Computed values

formula  space group  case  functional  remark  result  experiment
CaPt3P  P4/nmm  -  DFT-r2SCAN  -  density 12.38 g/cm³; energy above competing phases -53 meV/atom; cohesive energy 5.47 eV/atom; states at Fermi level 0.46 per eV per atom  -
PdGeSb(001)  Pbca, No. 61  -  DFT-r2SCAN  -  adsorption energy of whole H2S in r2SCAN -0.38 eV  -
Y2SiTe  R-3m, No. 166  -  r²SCAN+rVV10  -  calculated band gap 0.0 eV  -
InF  Pbcm, No. 57  -  r²SCAN+rVV10  -  density 5.90 g/cm³; energy above competing phases 32 meV/atom; cohesive energy 3.60 eV/atom  -
TaMnAl  Imma, No. 74  -  DFT-r2SCAN  -  calculated band gap 0.0 eV  -
Ba2Ti3Nb4O18  P21/c, No. 14  -  G0W0@r²SCAN  -  least direct gap by G0W0 from r2SCAN 4.64 eV; excess of the least direct gap over the band gap by G0W0 from r2SCAN 0.06 eV  -
Hf2O  P-31m, No. 162  -  r²SCAN+rVV10  -  energy of formation -2.0 eV/atom  -
CaDyNi4P4  P4/mmm, No. 123  -  DFT-r2SCAN  -  density 6.68 g/cm³; energy above competing phases -3 meV/atom; states at Fermi level 0.35 per eV per atom  -
PrIn7Se20  Cm, No. 8  -  r²SCAN+rVV10  -  volume 28 Å³/atom  -
CoNi7Si8  P-1  -  DFT-PBEsol  -  shear modulus 88 GPa; Young's modulus 230 GPa  -
IrZnIn  Pmmm  -  DFT-r2SCAN  -  energy of formation -0.3 eV/atom  -
Ca2Pd12Ge7(21-31)  P-6, No. 174  -  DFT-r2SCAN  -  surface energy 1.2 J/m2  -
Cd3V2O8  Pmc21  -  DFT-HSE06  -  calculated least direct gap 4.40 eV; calculated band gap with spin-orbit coupling 4.28 eV  -
zinc-blende BP  -  -  DFT-r2SCAN  -  bulk modulus 169 GPa  bulk modulus 173 GPa (zinc blende, elastic measurements)
C15 LaMg2(211)  -  -  DFT-r2SCAN  -  work function 3.3 eV  -
AgInMo2O8  C2, No. 5  -  DD-r²SCANH with spin-orbit coupling  -  excess of the least direct gap over the band gap by DD-r2SCANH 0.04 eV  -
CuAu-ordered Ga0.5Al0.5As  P-4m2, No. 115  -  DFT-r2SCAN  -  density 4.49 g/cm³; energy above competing phases 4 meV/atom; cohesive energy 3.57 eV/atom  -
SrSnP  P4/nmm  (001) surface  RPA, on RPBE's structures  -  adsorption energy of CO in the RPA -0.20 eV  -
Ba7MnW8O32  P1, No. 1  -  B3LYP  the magnetic order is undecided  net moment 0.1 μB/atom  -
HfTaB4  P6/mmm, No. 191  -  DFT-r2SCAN  -  shear modulus 235 GPa; Young's modulus 553 GPa  -
Nb4Re  R-3m  (10-11) surface  DFT-r2SCAN  -  work function 3.4 eV  -
Ni15FeSi8O32  C2/m, No. 12  -  r²SCAN+U  -  net moment 0.0 μB/atom  -
GdTeI  Pmmn  -  DFT-r2SCAN  -  energy of formation -1.6 eV/atom  -
ZrIrSi  Pnma, No. 62  -  DFT-r2SCAN  -  bulk modulus 215 GPa  -